Simulation summary

Calculations on cubic gallium(III) nitride with PBEsol+D3(BJ) yield a V/N of 11.7 Å³/atom. In experiments on GaN (P63mc), the volume is 11.52 Å³/atom (diffraction). Calculations on trigonal ordered Mg$_{0.5}$Zn$_{0.5}$O (P3m1, No. 156) with rigid-ion Morse (force field) yield a V/N of 11.8 Å³/atom. With r2SCAN+D3(BJ), we obtain for trigonal WSSe (P$\bar{3}$m1, No. 164) a V/N of 19.2 Å³/atom. With r2SCAN, we obtain for NbPS (Immm) a V/N of 16.3 Å³/atom. As measured, NbPS (Immm) has a volume of 16.08 Å³/atom (diffraction).